compound  symmetry  case  experiment  theory  result
BiCGeSc4  P21/m  Au substitutional on Bi, site fraction 1/4  -  HSE06  average DOS within approximately ±0.4 eV of the Fermi level 0.214 states/eV per atom
KO2Sc  P63/mmc  (11-20)-oriented surface, 4.8 Å thin film  -  SG4  calculated VBM–CBM gap 2.11 eV
Nb3O10Sr4  I4/mmm  Ba substitutional on Sr (9-fold site), site fraction 1/8  -  rev-vdW-DF2  average DOS within approximately ±0.4 eV of the Fermi level 0.255 states/eV per atom
O7Si2SnZn  C2/c  neutral Zn-on-Sn antisite, simulation box of 44 atoms  -  CAM-B3LYP  calculated widest gap in the density of states around EF 4.288 eV; calculated energy gap between occupied and unoccupied states 3.369 eV; cell spin magnetic moment 2 Bohr magnetons; largest on-site spin moment 0.435 Bohr magnetons
AlGaP2  P3m1  neutral P monovacancy (site 7 of 8), simulation box of 48 atoms  -  r2SCAN  cell spin magnetic moment 1 Bohr magnetons; largest on-site spin moment 0.110 Bohr magnetons
BaSe2  C2/c  -  volume = 33.10 Å³/atom (diffraction)  PET-OMAD-S+D3(BJ) (machine-learned potential)  mean atomic volume 29.7 Å³/atom
C9Mg2Nb16  C2/m  middle pair  -  PET-MAD-S 1.6 (machine-learned potential)  defect pairing energy (negative when pairing is favourable) 0.000 eV
Ba2O10Ru3  P-1  neutral H interstitial defect, 30-site supercell, all Δμ = 0 relative to the elemental phases  -  r2SCAN+D3(BJ)  defect formation energy -2.06 eV